When DyCoSn (Pnma) is measured, the volume is 20.26 Å³/atom (diffraction). Within PBEsol, DyCoSn (space group No. 62) is found to have a cell volume per atom of 19.4 Å³/atom.
Within r²SCAN, HfTi2 (space group No. 191) is found to have a cell volume per atom of 19.1 Å³/atom.
Within HSE06, Ca3GeO5 (space group No. 186) is found to have a calculated energy band gap of 3.77 eV.
Within r2SCAN+rVV10, FeCo4Al (space group No. 12) is found to have a net magnetization of 1.61 Bohr magnetons per atom.